Calculated properties

Calculations on In2PbBr2I2 in C2/m, No. 12 ((100) in-plane biaxial strain of +2.4%) with DFT (PBEsol) yield a volume of 37.8 Å³ per atom.

Calculations on SnAsS3 in R-3, No. 148 with rVV10 yield a volume of 26.0 Å³ per atom.

With DFT (PBEsol), we obtain for TaIrSi (tantalum iridium silicide) in F-43m, No. 216 (uniaxially strained by -4.5% along [111]) a volume of 16.8 Å³ per atom. In the lab, unstrained TaIrSi (Pnma) shows a volume of 14.64 Å³/atom (diffraction).

With r2SCAN+SOC, we obtain for LaAgMg5 intermetallic in P4/mmm, No. 123 a volume of 25.6 Å³ per atom.

Calculations on Li4Al3 intermetallic in Immm, No. 71 with PET-OMat-S (machine-learned potential) yield a volume of 16.4 Å³ per atom.

Calculations on BaCaH2N2 in I41md, No. 109 with TPSS yield a volume of 14.8 Å³ per atom.

Calculations on LuSeF in P4/nmm, No. 129 with PET-MAD-S 1.6 (machine-learned potential) yield a volume of 16.9 Å³ per atom.

Calculations on Ta2CrIr intermetallic in P4/mmm, No. 123 with r2SCAN-L yield a volume of 15.5 Å³ per atom.

Calculations on AlTe (aluminum telluride) in Fm-3m, No. 225 (uniaxially strained by -0.75% along [001]) with DFT-LDA yield a volume of 23.6 Å³ per atom.

With OFR2, we obtain for TiV2C2 (titanium vanadium carbide) in R-3m, No. 166 a volume of 10.5 Å³ per atom.

With TM, we obtain for TaSn intermetallic in P213, No. 198 a volume of 19.6 Å³ per atom.

With r2SCAN meta-GGA, we obtain for CdSnO3 (cadmium tin oxide) in R3c, No. 161 a volume of 12.4 Å³ per atom.

Calculations on PbZrO3 (lead zirconium oxide) in P21/m, No. 11 (pressurized to 16 GPa) with r2SCAN meta-GGA yield a volume of 12.5 Å³ per atom. Measurements on PbZrO3 (Pbam) at ambient pressure find a volume of 14.27 Å³/atom (100 K, diffraction).

With r2SCAN+D3(BJ), we obtain for PdSnS4 (palladium tin sulfide) in C2/m, No. 12 a volume of 20.5 Å³ per atom.

Calculations on Hg3BeSeTe3 in Pmm2, No. 25 with ωB97X yield a volume of 30.4 Å³ per atom.

With DFT (PBEsol), we obtain for Sr2Zn2In2GaPb3 in C2, No. 5 a volume of 26.8 Å³ per atom.